DFT results

## Co2NiPt (C2/m)
PET-OMat-S (machine-learned potential) results
average volume per atom: 12.2 Å³/atom

## Au2CsBr3 (Cmcm)
PET-OMat-S (machine-learned potential) results
average volume per atom: 36.7 Å³/atom

## WReS4 (P-6m2)
r²SCAN+D3(BJ) results
average volume per atom: 18.0 Å³/atom

## In3Ni2 (P-3m1), -2% equibiaxial strain in (0001)
PET-OMat-S (machine-learned potential) results
average volume per atom: 17.7 Å³/atom
lab value: unstrained In3Ni2 (P-3m1): volume = 17.65 Å³/atom (diffraction)

## MnS (R-3m), uniaxial strain ∥ [0001]: -0.8%
MACE-MPA-0 (machine-learned potential) results
average volume per atom: 16.7 Å³/atom
lab value: unstrained MnS (F-43m): volume = 21.95 Å³/atom (diffraction)

## Zn2Hg2Cd3Te7 (R3m), +1.5% equibiaxial strain in (0001)
PBE results
average volume per atom: 35.2 Å³/atom

## Al2NP (P-3m1)
LDA results
average volume per atom: 11.4 Å³/atom

## Al7Pt2Nb3 (Fmmm)
PBEsol results
average volume per atom: 15.6 Å³/atom

## MoTaS4 (C2/m), uniaxial strain ∥ [010]: +3%
PBE+D3(BJ) results
average volume per atom: 18.3 Å³/atom

## Au4Co9Eu (I4/mcm)
PBE+U results
average volume per atom: 15.1 Å³/atom

## AlGaP2 (P3m1)
PET-MAD-S 1.6 (machine-learned potential) results
average volume per atom: 20.4 Å³/atom

## Hf3S4Se2 (P-3m1)
rVV10 results
average volume per atom: 23.7 Å³/atom

## ZnCa2N2 (I4/mmm), uniaxial strain ∥ [110]: +2.4%
r2SCAN results
average volume per atom: 16.2 Å³/atom
lab value: unstrained ZnCa2N2 (I4/mmm): volume = 16.26 Å³/atom (diffraction)

## CdNiO4 (Amm2), at a pressure of 10 GPa
PBE+D3(BJ) results
average volume per atom: 10.1 Å³/atom

## Cd4MgO5 (R-3m)
r2SCAN results
average volume per atom: 12.4 Å³/atom

## FeRu (Cmmm)
PBE results
average volume per atom: 13.2 Å³/atom